Computed values

compound  space group  case  method  remark  result  measured
In4Se3S  Cm  +1.5% biaxial strain in the (100) plane  PBE+D3(BJ)  -  a 16.47 Å; lattice parameter b 4.059 Å; lattice constant c 7.027 Å; volumetric mass density 5.200 g cm⁻³; average nearest-neighbor distance 2.628 Å; distance from selenium to the closest atom in its first coordination shell 2.663 Å  -
TiWO₅  Pmc2₁  -  PBEsol  -  formation energy per atom -2.47 eV per atom  -
In₃PAs₂  I4̄m2  -  MACE-MPA-0 (machine-learned potential)  -  atomic volume 28.6 Å^3/atom  -
WMoS3Se  Cm  -  GFN1-xTB (tight binding)  doubtful: it relaxed to a cell whose proportions differ from the given one's by over 8%  atomic volume 17.5 Å^3/atom  -
Ga₃AlP₂As₂  Cm  under uniaxial strain of -0.75% in the [001] direction  PBE  -  strain energy E_s 0.453 meV atom⁻¹; uniaxial stress (+ tensile, − compressive) -0.873 GPa  -
CdSnO3  Pnma  -  LDA  -  atomic volume 11.8 Å^3/atom  -
CoAl₂  P3̄m1  at 8 GPa  LDA  -  calculated band-gap energy 0.00 eV  -
Zn₂SeS  P3m1  -  HSE06  -  calculated band-gap energy 2.71 eV  -
Mg₂HgSeTe₂  I4̄m2  biaxial ε_∥ = +2.4%, (001) plane  PBE  -  strain energy E_s 4.037 meV atom⁻¹; average in-plane stress (σ_xx + σ_yy)/2 (tensile > 0) 0.840 GPa  -
Mn₂SiO₄  Fd3̄m  -  PET-OMat-S (machine-learned potential)  not the ground state  atomic volume 10.9 Å^3/atom  Mn2SiO4 (Pnma): volume 11.62 Å³/atom (diffraction)
K₅AgTe₃  P6̄2m  -  PW91  doubtful  hole effective mass (harmonic mean over directions) 3.244 m_e  -
Cd2CrGe2  Imm2  -  BLYP  -  electronic DOS in a window of about ±0.2 eV centered on the Fermi energy 0.388 states/eV per atom; spin polarization ratio near the Fermi energy 13.61 %; maximum spin magnetic moment on a single atom 3.989 μ_B  -